According to PET-OMAD-S (machine-learned potential), MoPtCu (space group P-6m2, No. 187) has a shear modulus (VRH average) of 92.31 GPa, a Young's modulus E in the Hill approximation of 246.1 GPa, an elastic tensor component C11 of 398.1 GPa, an elastic tensor component C12 of 214.5 GPa, an elastic tensor component C13 of 117.5 GPa and an elastic tensor component C33 of 516.0 GPa.

According to RPA@r2SCAN, cubic magnesium germanide has a ΔHf of -0.38 eV per atom. Measurements on it find a formation enthalpy of -115.2 kJ/mol (cubic, 298 K).

At the r²SCAN level, fluorite calcium fluoride (uniaxially strained by +1% along [110]) shows a calculated VBM–CBM gap of 7.99 eV. When unstrained CaF2 (Fm-3m) is measured, the band gap is 12.0 eV.

According to HSE06+D3(BJ), AsFCl2 (space group Cm) (remark: doubtful: it relaxed to a cell whose proportions differ from the given one's by over 8%) has a bulk modulus K of 7 GPa.